Computed values

Zn₅Mg₂O₇ (Imm2, No. 44), neutral Zn vacancy (site 3 of 3), cell size N_atoms = 28
functional: M06-SX
computed largest energy gap near the Fermi level: 1.637 eV
computed energy separation between the highest filled and lowest empty states: 0.000 eV
total spin magnetic moment of the cell: 1.999 Bohr magnetons
largest local magnetic moment (spin contribution): 0.411 Bohr magnetons

Al₃GaIn₂P₆ (C2, No. 5), Si-on-In substitution (site 1 of 2), 1-in-6 replacement
functional: hybrid DFT (HSE06)
computed largest energy gap near the Fermi level: 1.998 eV
computed energy separation between the highest filled and lowest empty states: 0.000 eV

Ga₂In₅P₅As₂ (Imm2, No. 44), neutral Ga vacancy (next to 4 P), cell size N_atoms = 28
functional: hybrid DFT (HSE06)
computed largest energy gap near the Fermi level: 1.014 eV
computed energy separation between the highest filled and lowest empty states: 0.000 eV

SnSiGe₂ (C222, No. 21)
functional: hybrid DFT (HSE06)
computed largest energy gap near the Fermi level: 0.898 eV
computed energy separation between the highest filled and lowest empty states: 0.898 eV

HfO2 (P42/nmc), W substituting for Hf, 1 in 16
functional: hybrid DFT (HSE06)
computed largest energy gap near the Fermi level: 3.143 eV
computed energy separation between the highest filled and lowest empty states: 3.143 eV
total spin magnetic moment of the cell: 2 Bohr magnetons
observed: undoped HfO2 (monoclinic, P21/c): band gap = 5.8 eV

MgAl2O4 spinel (Fd-3m), Ge substituting for Al, 1 in 16
functional: GW (G0W0@HSE06)
computed largest energy gap near the Fermi level: 4.446 eV
computed energy separation between the highest filled and lowest empty states: 2.473 eV

3R-InAgO₂, Hf-on-Ag substitution, 1-in-7 replacement
functional: r²SCAN+rVV10
computed largest energy gap near the Fermi level: 0.410 eV
observed: undoped InAgO2 (R-3m): band gap = 2.0 eV

Ga₆PAs₄Sb (Pm, No. 6)
functional: hybrid DFT (HSE06)
computed largest energy gap near the Fermi level: 0.923 eV
computed energy separation between the highest filled and lowest empty states: 0.923 eV

Si₅GeSn₄ (C2, No. 5), Pb-on-Si substitution (site 5 of 5), 1-in-15 replacement
functional: AK13
computed largest energy gap near the Fermi level: 0.611 eV
computed energy separation between the highest filled and lowest empty states: 0.611 eV

CaSr₂O₃ (P3̄m1, No. 164)
functional: DSH
computed largest energy gap near the Fermi level: 6.534 eV
computed energy separation between the highest filled and lowest empty states: 6.534 eV

Cd₂Cs₂OSe₂ (C2/m, No. 12), P-on-Se substitution, 1-in-8 replacement
functional: vdW-DF2
computed largest energy gap near the Fermi level: 0.904 eV
computed energy separation between the highest filled and lowest empty states: 0.120 eV

InSiTe₃ (P3̄1m, No. 162)
functional: DSH
computed largest energy gap near the Fermi level: 1.166 eV
computed energy separation between the highest filled and lowest empty states: 1.166 eV

TaVO₄ (C2/m, No. 12), neutral Ta vacancy, cell size N_atoms = 36
functional: r²SCAN+rVV10
computed largest energy gap near the Fermi level: 1.714 eV
computed energy separation between the highest filled and lowest empty states: 0.000 eV

CrAs₂ (Pnn2, No. 34), neutral Cr on the As site, cell size N_atoms = 36
functional: B3LYP
computed largest energy gap near the Fermi level: 0.616 eV
computed energy separation between the highest filled and lowest empty states: 0.616 eV
total spin magnetic moment of the cell: 1 Bohr magnetons
largest local magnetic moment (spin contribution): 2.878 Bohr magnetons

InCd₂SbO₆ (R3, No. 146), neutral O self-interstitial, cell size N_atoms = 30
functional: hybrid DFT (HSE06)
computed largest energy gap near the Fermi level: 2.459 eV
computed energy separation between the highest filled and lowest empty states: 2.459 eV

fergusonite TaYO₄ (C2/c, No. 15), Au-on-Ta substitution, 1-in-4 replacement
functional: r²SCANh
remark: doubtful
computed largest energy gap near the Fermi level: 2.635 eV
observed: undoped TaYO4 (C2/c): band gap = 5.0 eV (transmittance)

Cd₃PbSe₂Te₂ (Cm, No. 8), Bi-on-Te substitution (next to 4 Cd), 1-in-8 replacement
functional: DFT (r2SCAN)
computed largest energy gap near the Fermi level: 0.920 eV
computed energy separation between the highest filled and lowest empty states: 0.000 eV

Al₃InAsSb₃ (Amm2, No. 38)
functional: DFT (LDA)
computed largest energy gap near the Fermi level: 0.301 eV
computed energy separation between the highest filled and lowest empty states: 0.301 eV

Cd₈S₃Se₅ (P3m1, No. 156), neutral S vacancy (site 3 of 3), cell size N_atoms = 48
functional: DFT-PBEsol
computed largest energy gap near the Fermi level: 0.766 eV
computed energy separation between the highest filled and lowest empty states: 0.766 eV

NaSrRhF6 (P312)
functional: hybrid DFT (HSE06)
computed largest energy gap near the Fermi level: 4.685 eV
computed energy separation between the highest filled and lowest empty states: 4.685 eV

Cs3RbTe2 (P-4m2), neutral Cs vacancy (site 1 of 3), 24-atom cell
functional: vdW-DF-C09
remark: doubtful: the moment doesn't fit the electron count, so bands are partly filled on this k-mesh
computed largest energy gap near the Fermi level: 1.864 eV
computed energy separation between the highest filled and lowest empty states: 0.000 eV

2H-WS₂, Al-on-W substitution, dopant: Al, 12.5%
functional: rev-vdW-DF2
computed largest energy gap near the Fermi level: 0.571 eV
computed energy separation between the highest filled and lowest empty states: 0.000 eV
observed: undoped WS2 (2H, P63/mmc): band gap = 1.35 eV

Zn₃SbI₃ (Pm, No. 6), neutral Zn self-interstitial, cell size N_atoms = 28
functional: RS-DDH
computed largest energy gap near the Fermi level: 2.325 eV
computed energy separation between the highest filled and lowest empty states: 2.325 eV

Ga₄NP₂As (Pm, No. 6), Se-on-N substitution, 1-in-4 replacement
functional: hybrid DFT (HSE06)
computed largest energy gap near the Fermi level: 0.214 eV
computed energy separation between the highest filled and lowest empty states: 0.000 eV